According to PBEsol, Bi2O6W (Cmce) has an a-axis length of 5.369 Å, a b lattice parameter of 16.66 Å, a lattice parameter c of 5.396 Å, a density ρ of 9.605 g/cm³, an average nearest-neighbour interatomic distance of 2.053 Å and a distance from oxygen to the closest atom in its first coordination shell of 1.891 Å. In experiments on Bi2O6W (Pca21), the density is 9.5 g/cm³.

According to LDA, CoNi6Pt7 (C2/m) (under uniaxial strain of +0.5% in the [001] direction) has an a-axis length of 8.023 Å, a b lattice parameter of 3.756 Å, a lattice parameter c of 11.90 Å, a density ρ of 16.75 g/cm³, an average nearest-neighbour interatomic distance of 2.574 Å and a distance from nickel to the closest atom in its first coordination shell of 2.568 Å.

According to PBEsol, alpha-NaO3V (+1% isotropic strain within the (100) plane) has an a-axis length of 10.59 Å, a b lattice parameter of 9.638 Å, a lattice parameter c of 5.957 Å, a density ρ of 2.842 g/cm³, an average nearest-neighbour interatomic distance of 1.817 Å and a distance from oxygen to the closest atom in its first coordination shell of 1.643 Å. In the lab, NaO3V (C2/c) shows a = 10.543, b = 9.458, c = 5.876 Å (powder XRD, on the paper's own axes). In the lab, unstrained NaO3V (α, monoclinic, C2/c) shows a density of 2.91 g/cm³ (single crystal, calculated from measured cell, X-ray density).

According to PBEsol, CrN5Ti3Zr (I4mm) has an a-axis length of 3.032 Å, a lattice parameter c of 21.24 Å, a density ρ of 6.069 g/cm³ and an average nearest-neighbour interatomic distance of 2.056 Å.

According to PBE, NiPtSi2 (Pmn2_1) (under uniaxial strain of +1.5% in the [010] direction) has an a-axis length of 3.492 Å, a b lattice parameter of 5.485 Å, a lattice parameter c of 5.823 Å, a density ρ of 9.230 g/cm³, an average nearest-neighbour interatomic distance of 2.368 Å and a distance from nickel to the closest atom in its first coordination shell of 2.367 Å.

At the PBE level, BaCaO6Ti2 (Amm2) shows an a-axis length of 7.843 Å, a b lattice parameter of 5.633 Å, a lattice parameter c of 5.712 Å, a density ρ of 4.857 g/cm³ and an average nearest-neighbour interatomic distance of 2.026 Å.

At the PBEsol level, ZrTiSiGe (Pm) (-1.5% biaxial strain in the (001) plane) shows an a-axis length of 5.114 Å, a b lattice parameter of 3.690 Å, a lattice parameter c of 6.891 Å, a density ρ of 6.125 g/cm³, an average nearest-neighbour interatomic distance of 2.551 Å and a distance from zirconium to the closest atom in its first coordination shell of 2.622 Å.

At the r²SCAN level, GeO6SnZn2 (C2/m) shows an a-axis length of 11.54 Å, a b lattice parameter of 3.103 Å, a lattice parameter c of 6.587 Å, a density ρ of 6.082 g/cm³, an average nearest-neighbour interatomic distance of 1.913 Å and a cell angle beta (conventional cell) of 104.5 °.

At the PBEsol level, Bi2KLiO6 (R32) (P = 6 GPa) shows an a-axis length of 5.649 Å, a lattice parameter c of 13.99 Å, a density ρ of 7.217 g/cm³, an average nearest-neighbour interatomic distance of 2.108 Å, a distance from potassium to the closest atom in its first coordination shell of 2.420 Å and a longest K bond length in the first coordination shell of 2.420 Å.

At the PBE level, MoSi7C8 (R3m) (at 6 GPa) shows an a-axis length of 3.074 Å, a lattice parameter c of 61.71 Å, a density ρ of 3.835 g/cm³, an average nearest-neighbour interatomic distance of 1.886 Å, a distance from silicon to the closest atom in its first coordination shell of 1.875 Å and a longest Si bond length in the first coordination shell of 1.898 Å.

According to PBE, CeIn5Rh (P4/mmm) (-1.2% isotropic strain within the (001) plane) has an a-axis length of 4.656 Å, a lattice parameter c of 7.647 Å, a density ρ of 8.185 g/cm³, an average nearest-neighbour interatomic distance of 2.919 Å, a distance from indium to the closest atom in its first coordination shell of 2.772 Å and a longest In bond length in the first coordination shell of 3.292 Å. When unstrained CeIn5Rh (P4/mmm) is measured, a = 4.656, c = 7.542 Å (single crystal, single-crystal diffraction).

At the PBEsol level, Ge5Si (Imm2) (+0.5% isotropic strain within the (001) plane) shows an a-axis length of 4.016 Å, a b lattice parameter of 12.03 Å, a lattice parameter c of 5.609 Å, a density ρ of 4.796 g/cm³, an average nearest-neighbour interatomic distance of 2.429 Å and a distance from germanium to the closest atom in its first coordination shell of 2.411 Å.

According to PBEsol, Cu2ZnSnS4 (I-4) (-0.75% uniaxial strain along [001]) has an a-axis length of 5.392 Å, a lattice parameter c of 10.68 Å, a density ρ of 4.700 g/cm³, an average nearest-neighbour interatomic distance of 2.301 Å, a distance from copper to the closest atom in its first coordination shell of 2.273 Å and a longest Cu bond length in the first coordination shell of 2.275 Å. Measurements on unstrained Cu2ZnSnS4 (I-4) find a = 5.455, c = 10.88 Å. Measurements on unstrained Cu2ZnSnS4 (tetragonal, I-4) find a density of 4.49 g/cm³ (directly measured density).

According to PBEsol, C7Mo6W (P-6m2) (P = 6 GPa) has an a-axis length of 2.874 Å, a lattice parameter c of 19.58 Å, a density ρ of 10.00 g/cm³, an average nearest-neighbour interatomic distance of 2.169 Å, a distance from carbon to the closest atom in its first coordination shell of 2.168 Å and a longest C bond length in the first coordination shell of 2.176 Å.

According to PBEsol, CuGa6Ir (P-6m2) (P = 4 GPa) has an a-axis length of 4.303 Å, a lattice parameter c of 7.688 Å, a density ρ of 9.079 g/cm³, an average nearest-neighbour interatomic distance of 2.498 Å and an average distance from the Cu site to its 11 nearest neighbors of 2.660 Å.

According to r²SCAN, GaAl3Sb2As2 (Pm) (+2% uniaxial strain along [010]) has an a-axis length of 6.860 Å, a b lattice parameter of 4.263 Å, a lattice parameter c of 7.182 Å, a density ρ of 4.301 g/cm³, an average nearest-neighbour interatomic distance of 2.525 Å and a distance from arsenic to the closest atom in its first coordination shell of 2.463 Å.

According to r²SCAN, tetragonal CaO3Ti (+1.2% isotropic strain within the (001) plane) has an a-axis length of 5.437 Å, a lattice parameter c of 7.737 Å, a density ρ of 3.948 g/cm³, an average nearest-neighbour interatomic distance of 2.050 Å, a distance from titanium to the closest atom in its first coordination shell of 1.934 Å and a longest Ti bond length in the first coordination shell of 1.968 Å. When unstrained CaO3Ti (perovskite, optically isometric) is measured, the density is 4.05 g/cm³ (stabilised by a few per cent calcium aluminate in solid solution). When unstrained CaO3Ti (tetragonal I4/mcm) is measured, a = 5.498, c = 7.783 Å (high-temperature phase, above 1498 K transition).

At the PBE level, GeS4Sb2 (I-4m2) (P = 0.5 GPa) shows an a-axis length of 5.484 Å, a lattice parameter c of 10.86 Å, a density ρ of 4.519 g/cm³, an average nearest-neighbour interatomic distance of 2.712 Å, a distance from sulfur to the closest atom in its first coordination shell of 2.698 Å and a longest S bond length in the first coordination shell of 2.742 Å.

At the PBEsol level, B4Fe5Mn5Si2 (Cm) (-1% isotropic strain within the (001) plane) shows an a-axis length of 7.684 Å, a b lattice parameter of 10.02 Å, a lattice parameter c of 5.479 Å, a density ρ of 7.213 g/cm³, an average nearest-neighbour interatomic distance of 2.083 Å and a distance from iron to the closest atom in its first coordination shell of 2.099 Å.

According to PBEsol, F6MgRb2Zn (P4/mmm) (+1.5% isotropic strain within the (001) plane) has an a-axis length of 4.143 Å, a lattice parameter c of 8.073 Å, a density ρ of 4.489 g/cm³, an average nearest-neighbour interatomic distance of 2.210 Å, a distance from rubidium to the closest atom in its first coordination shell of 2.886 Å and a longest Rb bond length in the first coordination shell of 2.930 Å.

According to PBEsol, thortveitite-type Cd2As2O7 (C2/m) (-3.6% uniaxial strain along [001]) has an a-axis length of 7.055 Å, a b lattice parameter of 9.275 Å, a lattice parameter c of 4.729 Å, a density ρ of 5.332 g/cm³, an average nearest-neighbour interatomic distance of 1.798 Å and a distance from cadmium to the closest atom in its first coordination shell of 2.236 Å. As measured, Cd2As2O7 (C2/m) has a = 6.945, b = 9.037, c = 4.853 Å (X-ray diffraction, on the paper's own axes).

At the PBE level, HfO4Si (F-43m) (+2% isotropic strain within the (111) plane) shows an a-axis length of 8.290 Å, a density ρ of 3.159 g/cm³, an average nearest-neighbour interatomic distance of 1.689 Å, a distance from oxygen to the closest atom in its first coordination shell of 1.639 Å, a longest O bond length in the first coordination shell of 1.644 Å and a (111) out-of-plane strain of -2.404 %. When unstrained HfO4Si (hafnon, zircon type, I41/amd) is measured, the density is 6.976 g/cm³ (from X-ray cell).

At the r²SCAN level, Al6Cu2Ir (P2/m) (P = 12 GPa) shows an a-axis length of 4.930 Å, a b lattice parameter of 4.080 Å, a lattice parameter c of 6.730 Å, a density ρ of 5.919 g/cm³, an average nearest-neighbour interatomic distance of 2.429 Å and a distance from aluminum to the closest atom in its first coordination shell of 2.395 Å.

According to PBE, Cr4HfV (P-3m1) has an a-axis length of 4.901 Å and a lattice parameter c of 7.912 Å.